Mo8CuAg [P-1]; r²SCAN+SOC; calculated electronic band gap 0.00 eV
YLiS2 [R3m, #160]; rSCAN (remark: doubtful: it includes the strain energy of another functional's geometry); ΔEf -2.07 eV per atom
HfTi2GeO8 [Imm2]; mBJ; calculated electronic band gap 3.04 eV
Au2ZnGe [Fm-3m]; hybrid DFT (HSE06); DOS near EF (about ±0.2 eV) 0.394 states/eV per atom; Fermi velocity averaged over the Fermi surface 9.888 10⁵ m/s
ordered AlP0.4As0.6 [I-4m2, #119], using the Ga5P2As3 cell parameters; DFT (r2SCAN); average nearest-neighbour interatomic distance 2.410 Å; avg. NN distance at the Al site (4 neighbors) 2.416 Å
SnLi2MgSe3Te [Cm, #8]; r²SCAN+SOC; ΔEf -1.01 eV per atom
stannite-type copper manganese tin selenide, biaxially strained by +2% in the (001) plane; CHGNet 0.3.0 (machine-learned potential); V/N 24.4 Å³ per atom
Li2Cd2BrCl5 [P1]; DFT (PBEsol); bulk modulus K 34 GPa
VScO2Cl2 [Pmm2, #25]; HSE12 (remark: doubtful: it includes the strain energy of another functional's geometry); mixing energy relative to ScOCl and VOCl in the Pmmn structure 17.49 meV/atom
GaCdZr6 [Pm-3, #200]; rSCAN; ΔEf -0.24 eV per atom
W2VZrN2 [Amm2, #38], using the ZrTiW2N2 cell parameters; DFT (r2SCAN); calculated electronic band gap 0.00 eV
ZrGe2O6 [P-31m]; HSE06+BSE; electron–hole binding energy of the lowest direct excitonic state 0.611 eV; E_opt (first bright exciton) 4.970 eV; n_BSE(589 nm) 2.123
VZn3 [Fm-3m]; PBEsol+SOC; DOS near EF (about ±0.2 eV) 0.733 states/eV per atom; maximum absolute local orbital moment 0.050 Bohr magnetons
full-Heusler SnRu2Ti; SCAN; V/N 15.0 Å³ per atom
SnFeMn2 [F-43m, #216]; DFT (r2SCAN); magnetization M 2.32 μ_B/atom [lab value: SnFeMn2 (alloy, P63/mmc): saturation moment per atom = 1.045 μB (5 K, neutron powder diffraction)]
CoMo2Nb3 [P4/mmm, #123]; HSE12; V/N 15.7 Å³ per atom
GaCoMn2 [F-43m, #216]; hybrid DFT (HSE06) (remark: doubtful: the run may have ended in a false, metastable or unconverged electronic or spin state; without LO-TO splitting); highest Γ-point phonon frequency 243 cm-1
AgYOSe [R-3m, #166]; MACE-MPA-0 (machine-learned potential); V/N 19.1 Å³ per atom
FeVSb [P6_3/mmc, #194], under uniaxial strain of +1.5% in the [1-100] direction; hybrid DFT (HSE06) (remark: doubtful); magnetization M 1.20 μ_B/atom
CoLuH6 [R-3m, #166]; DFT (r2SCAN) (remark: without LO-TO splitting); highest Γ-point phonon frequency 2080 cm-1
potassium tin tribromide (KSnBr3) [R3c, #161]; DFT (r2SCAN); Debye temperature from elastic constants 85.07 K
ordered Ga0.4Al0.6Sb0.6As0.4 [Imm2, #44]; TM; calculated electronic band gap 0.85 eV
Pd4PtAg4 [I4/mmm], -2% uniaxial strain along [001]; DFT (r2SCAN); frequency of the lowest Γ-point optical mode (negative values denote imaginary frequencies) 96.27 cm-1
InBN2 [P-4m2], at 1.5 GPa; MS-B86bl; V/N 10.0 Å³ per atom